Crystal & Space group & System & Functional & Remark & Result & measured \\
\hline
Sn4Ge7Si & P3m1 & +0.8% biaxial strain in the (0001) plane & GFN1-xTB (tight binding) & - & ΔE vs. the undeformed cell 1.084 meV/atom; half-trace of the in-plane stress tensor (compression negative) 0.803 GPa & - \\
Sn2GeSi5 & P3m1 & - & PET-OMat-S (machine-learned potential) & - & V/N 24.4 Å³/atom & - \\
Ge$_2$Bi$_3$SbTe$_8$ & - & sheet, in-plane ε$_{xx}$ = ε$_{yy}$ = -3% & HSE06@PBE & - & E$_{vac}$ − E$_{CBM}$ 3.58 eV & - \\
CoNi2Fe2 & R3m & - & PET-OMat-S (machine-learned potential) & - & elastic tensor component C$_{44}$ 48.25 GPa; Poisson's ratio (Voigt–Reuss–Hill average) 0.336; polycrystalline longitudinal sound velocity 5.343 km/s; speed of sound (shear waves, polycrystal) 2.655 km/s; elastic-constant Debye temperature T$_D$ 397.2 K & - \\
intermetallic MnCoNi$_2$ & Pmmm & (001) biaxial strain, ε = -1.6% & PW91 & not the ground state & density of electronic states g(E) within roughly 0.2 eV on either side of the Fermi level 1.235 states/eV per atom; average Fermi velocity 2.089 10⁵ m/s; spin polarization near the Fermi level 7.80 %; largest local spin magnetic moment μ$_{spin}$ 2.503 μB & - \\
Ba$_2$SrZr$_2$SnO$_9$ & P3m1 & (0001) biaxial strain, ε = -2% & rigid-ion Morse (force field) & - & V/N 14.0 Å³/atom & - \\
S & R-3m & - & LDA & - & density of electronic states g(E) within roughly 0.2 eV on either side of the Fermi level 0.441 states/eV per atom; average Fermi velocity 15.00 10⁵ m/s & - \\
PdTa$_2$S$_4$Se$_2$ & - & sheet, in-plane ε$_{xx}$ = ε$_{yy}$ = +1% & PBE & - & average nearest-neighbor distance 2.460 Å; out-of-plane distance between the outermost atoms 3.613 Å; shortest Ta–neighbor distance in the first coordination shell 2.494 Å; longest Ta bond length in the first coordination shell 2.770 Å & - \\
2H-WSe2 & P63/mmc & +1.5% shear strain between [1-100] and [0001] & PBE & - & orientationally averaged effective hole mass (harmonic average) 0.828 m₀ & WSe2 (monolayer, P63/mmc): hole mass = 0.45 m_e (monolayer, temperature dependence of Shubnikov-de Haas oscillation amplitude) \\
OsNi2Si & Fm-3m & on the lattice of FeNi2Si & PBEsol & - & average nearest-neighbor distance 2.414 Å; mean distance d$_{avg}$ of the 8 nearest atoms from the Os site 2.414 Å & - \\
zinc metatitanate (ZnTiO$_3$) & Pna2$_1$ & (001) biaxial strain, ε = +1.5% & HSEsol & - & calculated lowest direct band-gap energy E$_{dir}$ 4.429 eV & unstrained ZnTiO3 (R-3): band gap = 3.06 eV \\
ordered Zn$_{0.5}$Hg$_{0.5}$S & P-4m2 & - & GW (G0W0 from PBE) & - & calculated lowest direct band-gap energy E$_{dir}$ 1.145 eV & - \\
barium aluminum tin oxide (BaAl$_2$SnO$_6$) & I-42m & - & HSE06@PBE & - & calculated lowest direct band-gap energy E$_{dir}$ 2.287 eV & - \\
Ga$_6$AlSb$_2$As$_5$ & Cm & - & PBEsol+D3(BJ) & - & ΔE$_f$ -0.21 eV/atom & - \\
B$_2$NP & P-4m2 & - & PW91 & - & orientationally averaged effective hole mass (harmonic average) 0.285 m₀ & - \\
Na$_3$Cl$_2$I & P-3m1 & (0001) biaxial strain, ε = +2.4% & LDA & - & min. optical phonon freq. at Γ (imag. as negative) 65.98 1/cm & - \\
HfPtS2Te2 & Cm & - & PBEsol & - & density of electronic states g(E) within roughly 0.4 eV on either side of the Fermi level 0.263 states/eV per atom & - \\
TiWC & P3m1 & +2% biaxial strain in the (10-10) plane & PBE & - & average Fermi velocity 2.206 10⁵ m/s; ΔE vs. the undeformed cell 13.71 meV/atom; half-trace of the in-plane stress tensor (compression negative) 8.537 GPa & - \\
Al$_4$PN$_3$ & P-43m & - & PBEsol & - & min. optical phonon freq. at Γ (imag. as negative) 236.4 1/cm & - \\
dysprosium iron carbide (Dy$_2$FeC$_4$) & Ibam & - & PBE & - & ΔE$_f$ -0.30 eV/atom & - \\
intermetallic WMo$_3$Ir$_2$Pt$_2$ & Pmm2 & - & PBEsol & - & lattice parameter a 4.433 Å; b 5.471 Å; c-axis length 4.860 Å; density 17.56 g/cm³; average nearest-neighbor distance 2.721 Å & - \\
aluminium arsenide (AlAs) & - & - & HSE06 & - & calculated electronic band gap 2.13 eV & band gap = 2.16 eV (298 K) \\
Cu$_4$NH & P-43m & (001) biaxial strain, ε = +1.2% & PBEsol & - & min. optical phonon freq. at Γ (imag. as negative) 49.82 1/cm & - \\
intermetallic Mo$_3$Cr$_3$Sn$_2$ & R32 & - & PBEsol & - & ΔE$_f$ 0.15 eV/atom & - \\
Cu2Co3Ni3 & P4mm & - & EAM (force field) & - & compression modulus 168 GPa & - \\
CdZnSeTe & P3m1 & -3% strain applied along the [1-100] axis & RPBE & - & calculated electronic band gap 0.69 eV & - \\
LiScAs$_2$O$_7$ & C2 & -2.4% strain applied along the [100] axis & PBEsol & - & CBM effective mass 0.58 m₀ & - \\
diamond (carbon) & - & - & LDA & - & calculated lowest direct band-gap energy E$_{dir}$ 5.557 eV & smallest direct gap = 7.3 eV (diamond, Γ25'v to Γ15c) \\
Fe6ZnSi & P2/m & +0.8% uniaxial strain along [100] & PBE & - & V/N 11.8 Å³/atom & - \\
L12 TaIr$_3$ & - & (001) biaxial strain, ε = +2.25% & PBEsol & - & min. optical phonon freq. at Γ (imag. as negative) 110.0 1/cm & - \\
rock-salt InN & Fm-3m & - & LDA & - & Poisson's ratio (Voigt–Reuss–Hill average) 0.246; polycrystalline longitudinal sound velocity 6.217 km/s; speed of sound (shear waves, polycrystal) 3.611 km/s; elastic-constant Debye temperature T$_D$ 515.2 K & InN (wurtzite, P63mc): Debye temperature = 660 K (calorimetric, calorimetry) \\
TiO2(B) & C2/m & +3% biaxial strain in the (001) plane & Buckingham (force field) & - & V/N 12.5 Å³/atom & unstrained TiO2 (P42/mnm): volume = 10.41 Å³/atom (diffraction) \\